DFT results

LDA run on gamma-copper molybdate (remark: doubtful: it includes the strain energy of another functional's geometry) finished: ΔHf = -1.63 eV/atom
HSE06 run on TaWMoSi6 (I4mm, #107) finished: electronic density of states near the Fermi level (within about 0.2 eV) = 0.154 states/eV per atom
MACE-MPA-0 (machine-learned potential) run on CaFe4Al8 (C2/m, #12), N(i)⁰ defect, 26-atom supercell, referenced to the pure elements finished: E_f = -0.43 eV
PBEsol run on Pd6NiCu (P4/mmm, #123), Ir(Ni) defect, 1 in every 4 substituted finished: substitution energy E_sub = 0.37 eV
HSE06 run on Sr2GeNAs (P21/m, #11) finished: average volume per atom = 23.6 Å³/atom
LDA run on L12 Pt3Al(311) surface, 7.0 Å thin film finished: WF = 5.43 eV
r²SCAN run on BaMg2Ag4Zn(11-20) surface (R-3m, #166), 6.9 Å thin film finished: electronic density of states near the Fermi level (within about 0.2 eV) = 0.497 states/eV per atom
r2SCAN+D3(BJ) run on WMoS4 (Cm), P substituting for S (site 1 of 4), 1 in 24 finished: lattice parameter a = 12.29 angstrom, cell length b = 3.182 angstrom, c-axis length = 5.510 angstrom, ⟨dNN⟩ (dopant site, 3-fold coordination) = 2.424 angstrom, atomic volume change ΔΩ/Ω0 = -0.917 %
DSH run on BiBO3 (P21/c) finished: theoretical largest energy gap near the Fermi level = 5.384 eV, theoretical energy of the lowest unoccupied state relative to the highest occupied state = 5.384 eV
r2SCAN+D3(BJ) run on Sr8Bi4OF2 (I4/mmm, #139), Sn(Bi) defect (14-fold site), 1 in every 8 substituted finished: substitution energy E_sub = 1.63 eV
r2SCAN+D3(BJ)-ATM run on Ba2ZnAl (R3m, #160) finished: electronic density of states near the Fermi level (within about 0.4 eV) = 0.970 states/eV per atom
r²SCAN run on HfPtZn(100) surface (Cmcm, #63), 4.3 Å thin film finished: WF = 4.51 eV
SOGGA run on Mg2CdHgTe4(11-20) surface (P3m1, #156), 11.4 Å thin film finished: ionization potential = 5.28 eV
r²SCAN run on MnFe11Ir4 (Pm-3m, #221) finished: electronic density of states near the Fermi level (within about 0.4 eV) = 0.565 states/eV per atom, spin polarization near the Fermi level = -36.83 %, maximum local spin moment = 3.546 μB, ΔE_mix vs. Fm-3m Fe3Ir and Fm-3m Mn3Ir = 20.51 meV atom⁻¹
HSE06 run on Ag2Cu3In(010) surface (Cm, #8), 6.1 Å thin film finished: electronic density of states near the Fermi level (within about 0.2 eV) = 0.271 states/eV per atom
GAM run on ZrPdZn11 (P-1, #2) finished: electronic density of states near the Fermi level (within about 0.4 eV) = 0.307 states/eV per atom
optPBE-vdW run on In4AlP4As (I-4m2), (100) surface, 6.2 Å film finished: electron affinity χ = 4.83 eV
r²SCAN run on LaTi2Ir2 (I4/mmm, #139), V(Ti)⁰ defect, 25-atom supercell, referenced to the pure elements finished: E_f = 2.98 eV
r²SCAN run on monoclinic wolframite scandium niobate, Re(Nb) defect, 25% Re doping finished: total magnetic moment per cell = 2 μB, maximum local spin moment = 1.023 μB
EV93 run on SrSnS2(010) surface (P21/m, #11), 8.3 Å thin film finished: ionization potential = 4.09 eV
PBEsol run on silver tellurite(001) surface (P21/c, #14), 10.8 Å thin film finished: ionization potential = 4.76 eV
HSE06 run on Ag2CdGeS4 (Pmn21), Te substituting for S (site 1 of 3), 1 in 16 finished: theoretical largest energy gap near the Fermi level = 1.441 eV, theoretical energy of the lowest unoccupied state relative to the highest occupied state = 1.441 eV; vs experiment: undoped Ag2CdGeS4 (Pna21): band gap 2.32 eV (UV/vis/NIR diffuse reflectance)
MS0 run on Ge4Si11C (Cm, #8), H(i)⁰ defect, supercell size: 32 atoms finished: electronic density of states near the Fermi level (within about 0.4 eV) = 0.070 states/eV per atom
r²SCAN run on Cs2AlH4F (P4/mmm, #123) finished: me* = 0.55 m0
AM05 run on Mg3CdZn2O6 (Pmm2, #25), Hg(Zn) defect (site 1 of 2), 1 in every 8 substituted finished: theoretical largest energy gap near the Fermi level = 1.045 eV, theoretical energy of the lowest unoccupied state relative to the highest occupied state = 1.045 eV
rVV10 run on CdSn7O8 (P4mm, #99), Sb(Sn) defect (site 1 of 7), 1 in every 14 substituted finished: substitution energy E_sub = 1.14 eV
r²SCAN run on ordered Hf0.75Ti0.25N (P4/mmm, #123), V(N)⁰ defect (next to 2 Hf and 4 Ti), 32-atom supercell, referenced to the pure elements finished: E_f = 2.99 eV
MACE-MPA-0 (machine-learned potential) run on TiCo2NiSi2 (P21/m, #11) finished: lowest zone-centre optic mode frequency (negative when imaginary) = 101.2 cm-1
vdW-DF run on Ir5Rh4(001) surface (I4/mmm, #139), 5.7 Å thin film (remark: doubtful: it includes the strain energy of another functional's geometry) finished: surface formation energy = 2.56 J/m2
r²SCAN run on MnFeCo2Ni4 (P-4m2, #115), Cu(Mn) defect, 1 in every 4 substituted finished: lattice parameter a = 3.536 angstrom, c-axis length = 7.068 angstrom, ⟨dNN⟩ (dopant site, 12-fold coordination) = 2.491 angstrom, atomic volume change ΔΩ/Ω0 = -0.137 %
PBEsol run on HfPd4Zn5(110) surface (P4/mmm, #123), 8.7 Å thin film finished: electronic density of states near the Fermi level (within about 0.2 eV) = 0.503 states/eV per atom
LDA run on In5Te2Se2S (R3m, #160), I(S) defect, 1 in every 4 substituted finished: electronic density of states near the Fermi level (within about 0.4 eV) = 0.379 states/eV per atom